DFT results

crystal; space group; case; experiment; theory; result
Hf6Al7; R-3m, No. 166; -; -; r²SCAN; mean atomic volume 18.1 Å^3/atom
MgO; Fm-3m; -; volume = 9.33 Å³/atom (298 K, diffraction); r2SCAN+rVV10; mean atomic volume 9.2 Å^3/atom
Lu2GeI2; R-3m, No. 166; -; -; HSE; theoretical lowest direct bandgap 1.16 eV
Rb9In4As7; P-1; -; -; r2SCAN+rVV10; formation energy per atom -0.56 eV atom⁻¹
LaTaO4; P2_1/c, No. 14; temperature: 600; -; Boltzmann equation in r2SCAN; average relative linewidth ⟨Γ/ω⟩ at 600 K from the r2SCAN phonon Boltzmann equation 8.30 %
Nb2SiC; P6_3/mmc, No. 194; -; -; r²SCAN; formation energy per atom -0.61 eV atom⁻¹
Zr3SeS5; P31m, No. 157; (2-1-12) face; -; r2SCAN+rVV10; specific surface energy 0.61 J/m^2
LiBiF4; I4_1/a, No. 88; -; -; r²SCAN; "shear modulus 27 GPa; modulus of elasticity 72 GPa"